Computed values

DFT (r2SCAN) gives ScMn2Pt9 (P4/mmm) (remark: the magnetic order is undecided) a net magnetization of 0.8 Bohr magnetons per atom.
Experiment gives Zn3As2O8 (P21/c) a volume of 13.25 Å³/atom (diffraction). a learned potential, on a structure that the potential relaxed and DFT didn't predicts that Zn3As2O8 (Cmce) has a MLIP-relaxed volume (no DFT relaxation) of 10.78 Å³ per atom, a MLIP formation energy (MLIP-relaxed structure, no DFT relaxation) of -1.682 eV atom⁻¹ and a ΔE_MLIP vs. competing phases (MLIP-relaxed, not DFT-relaxed) of 18 meV atom⁻¹.